defect stannite ZnGa2Se4; N12; energy of formation: -0.61 eV per atom
Sc2CS in R3m; DFT-r2SCAN; energy of formation: -1.49 eV per atom
V3CoIr2 in C2/m; AM05 (remark: doubtful: it includes the strain energy of another functional's geometry); energy of formation: -0.39 eV per atom
LiCa3Ru2Ga6 in R3m; DFT-PBEsol; energy of formation: -0.40 eV per atom
ZrRu2TaN4 in P2/m; DFT-HSE06 (remark: doubtful: it includes the strain energy of another functional's geometry); energy of formation: -0.58 eV per atom
Mg2Hf2Pd in I4/mmm; OFR2; energy of formation: -0.14 eV per atom
Hf4RuCo in I422; DFT-PBEsol; energy of formation: -0.34 eV per atom
A15 Mo3Si in Pm-3n; DFT-HSE06; energy of formation: -0.34 eV per atom [experiment: formation enthalpy = -122 kJ/mol (molten-electrolyte EMF)]
CsKPdI4 in Pmmm; TM; energy of formation: -1.15 eV per atom
Mg2Cu3P in R-3m; DFT-PBEsol; energy of formation: -0.23 eV per atom
Pt4TiGa3Ge4 in P-43m; MACE-MPA-0 (machine-learned potential); energy of formation: -0.54 eV per atom
Mg4HfSnO8 in F-43m; DFT-r2SCAN; energy of formation: -2.86 eV per atom
FeGa2S4 in C2/m; PET-OMat-S (machine-learned potential) (remark: doubtful: it includes the strain energy of another functional's geometry); energy of formation: -0.55 eV per atom
Sn2PbTe3 in P6_322; DFT-HSE06; energy of formation: -0.28 eV per atom
Mg3ZnS4 in I-42m; r2SCAN+rVV10; energy of formation: -1.52 eV per atom
Sr2InRh3O8 in R3m; DFT-HSE06; energy of formation: -1.60 eV per atom
V2MoRu in Fm-3m; RPA@r2SCAN; energy of formation: -0.28 eV per atom
YPdZnGe2 in I-4m2; DFT-r2SCAN; energy of formation: -0.70 eV per atom
Y3GaSe2 in Immm; DFT-r2SCAN; energy of formation: -1.67 eV per atom
TaNb3C2N2 in P-6m2; PET-OMat-S (machine-learned potential); energy of formation: -0.80 eV per atom
RbHg4P2Bi in R-3m; DFT-HSE06; energy of formation: -0.05 eV per atom
CuSbS in Pmn2_1; DFT-PBEsol; energy of formation: -0.15 eV per atom
MgZnSe2 in R-3m; DFT-HSE06; energy of formation: -0.96 eV per atom
Ba2Zn2SiIn in P-6m2; mBEEF; energy of formation: -0.38 eV per atom
InGa2AlO6 in P1; MACE-MPA-0 (machine-learned potential); energy of formation: -2.18 eV per atom
Li2CdTi6C3 in Cm; AM05 (remark: doubtful: it includes the strain energy of another functional's geometry); energy of formation: -0.45 eV per atom
CaIrGaZn in R3m; OFR2 (remark: doubtful: it includes the strain energy of another functional's geometry); energy of formation: -0.41 eV per atom
TiWIr6 in P4/mmm; WC (remark: doubtful: it includes the strain energy of another functional's geometry); energy of formation: -0.56 eV per atom
TaNi6Zn in P-6m2; DFT-HSE06 (remark: doubtful: it includes the strain energy of another functional's geometry); energy of formation: -0.15 eV per atom
TiNiGe in Pnma; DFT-r2SCAN; energy of formation: -0.71 eV per atom
ScCo2Sn in Fm-3m; DFT-r2SCAN; energy of formation: -0.36 eV per atom
B3PAsSb in Imm2; DFT-PBEsol; energy of formation: 0.06 eV per atom